Bi2GaTl (space group No. 123), +1% biaxial strain in the (001) plane / GGA-PBEsol / lattice parameter along the a axis 4.759 Å / cell parameter along the c axis 4.913 Å / ρ 10.33 g/cm3 / mean NN distance 3.365 Å / shortest bond length from Tl to its first coordination sphere 3.365 Å / distance from Tl to its farthest first-shell neighbor 3.420 Å
Mo2SSe2Te (space group No. 156), P3m1 order with 27% unlike pairs / r²SCAN+D3(BJ) / calculated VBM–CBM gap 0.20 eV
Mg3FeSi2O8 (space group Pmc21), +1% biaxial strain in the (001) plane / MACE-MPA-0 (machine-learned potential) / volume per atom 11.1 Å^3/atom
Si2CN4 (space group Aea2), -2.4% biaxial strain in the (001) plane / GGA-PBEsol / calculated minimum direct band gap 4.450 eV
zinc-blende AgI, +3% biaxial strain in the (001) plane / GW (G0W0 from PBE) / calculated VBM–CBM gap 2.27 eV [experimental value: unstrained AgI (zincblende, F-43m): band gap 2.8 eV]
MoSe4Ta (space group No. 187) / r²SCAN+rVV10 / volume per atom 21.6 Å^3/atom
Mn3Ga (space group Pm-3n), +1% uniaxial strain along [111], other dimensions held / GGA-PBEsol / mean NN distance 2.313 Å / shortest bond length from Ga to its first coordination sphere 2.510 Å / distance from Ga to its farthest first-shell neighbor 2.515 Å
BiMnSbTe4, 2D sheet / GGA-PBE / largest local magnetic moment (spin contribution) 4.194 μ_B
β-quartz O2Si, +3% biaxial strain in the (0001) plane / GGA-PBE / E(ε) − E(0) 11.06 meV/atom / average in-plane stress (tensile positive) 4.333 GPa
AsScSe2Te2 (space group No. 187) / rev-vdW-DF2 / volume per atom 26.7 Å^3/atom
Al6GaInN8 (space group No. 6), +2.4% uniaxial strain along [010], other dimensions held / HSE06@PBE / calculated minimum direct band gap 3.751 eV
Li4TeO5 (space group P-1) / r²SCAN+D3(BJ) / calculated minimum direct band gap 3.712 eV
Mg2O7Zn5 (space group No. 160) / rigid-ion Morse (force field) / volume per atom 11.8 Å^3/atom
Pb6SnS7 (space group R-3), -1% uniaxial strain along [11-20] / GGA-PBEsol / volume per atom 25.3 Å^3/atom
SSb2SeTe (space group No. 160), +1.5% biaxial strain in the (0001) plane, other dimensions held / B3LYP (remark: doubtful: the step to a band edge, which was taken from another method's bands, may not hold here) / calculated minimum direct band gap 1.091 eV
Ge5Si3 (space group P3m1), +1.6% uniaxial strain along [1-100] / GFN1-xTB (tight binding) / volume per atom 23.6 Å^3/atom
InWO3 (space group Pm-3m), -0.75% uniaxial strain along [001] / PET-OMat-S (machine-learned potential) (remark: without LO-TO splitting) / ω_max(Γ) 523 cm-1
Pb3ZrTi2O9 (space group Cmm2) / GGA-PBE / directionally averaged hole effective mass (harmonic mean) 0.585 m0
C5PbSi4 (space group No. 160) / PBE+D3 / volume per atom 11.9 Å^3/atom
B2 NbRu (space group Pm-3m) / GGA-PBEsol / volume per atom 15.4 Å^3/atom [experimental value: volume 16.14 Å³/atom (diffraction)]
Co2GeNi2Si3 (space group No. 6), +3% biaxial strain in the (001) plane / GGA-PBEsol / calculated VBM–CBM gap 0.00 eV
Mo3VS8 (space group P-6m2) / LDA / magnetic moment 0.00 μ_B/atom
ordered Mg0.5Zn0.5O (space group No. 6) / HSE06@PBE / calculated VBM–CBM gap 3.48 eV [experimental value: Mg0.5Zn0.5O (alloy): band gap 4.5 eV (film, metastable solid solution)]
Cd8SSeTe6 (space group Pmm2), -0.5% biaxial strain in the (100) plane / HSE06@PBE / calculated VBM–CBM gap 1.19 eV
AlCo6Mo (space group No. 187) / SevenNet-l3i5 (machine-learned potential) / volume per atom 11.4 Å^3/atom
Cu2S (space group No. 224), +1.5% biaxial strain in the (001) plane / MACE-MPA-0 (machine-learned potential) / E(ε) − E(0) 0.327 meV/atom / average in-plane stress (tensile positive) 0.190 GPa
NaI (space group Fm-3m) / HSE06@PBE / calculated minimum direct band gap 4.571 eV [experimental value: band gap 5.9 eV (300 K, Tl-activated scintillator)]
GaO3Sc (space group No. 155), -1% biaxial strain in the (0001) plane / GGA-PBE / E(ε) − E(0) 2.710 meV/atom / average in-plane stress (tensile positive) -3.704 GPa
Mn3S2Se (space group No. 119), -2.4% biaxial strain in the (001) plane / LDA (remark: not the ground state) / mean density of states in a window of roughly ±0.2 eV centred on EF 0.228 states/eV per atom / spin polarisation near the Fermi level -28.02 % / largest local magnetic moment (spin contribution) 4.792 μ_B
C3La2 (space group No. 220), -1.6% biaxial strain in the (001) plane / GGA-PBE / volume per atom 16.8 Å^3/atom [experimental value: unstrained C3La2 (I-43d): volume 17.14 Å³/atom (diffraction)]
ordered CdS0.6Se0.4 (space group No. 160), +3% biaxial strain in the (0001) plane / GGA-PBEsol / volume per atom 27.0 Å^3/atom
GeMnO4 (space group No. 65), +1.5% shear strain between [001] and [010] / GGA-PBE / mean NN distance 1.889 Å / shortest bond length from O to its first coordination sphere 1.885 Å / distance from O to its farthest first-shell neighbor 1.953 Å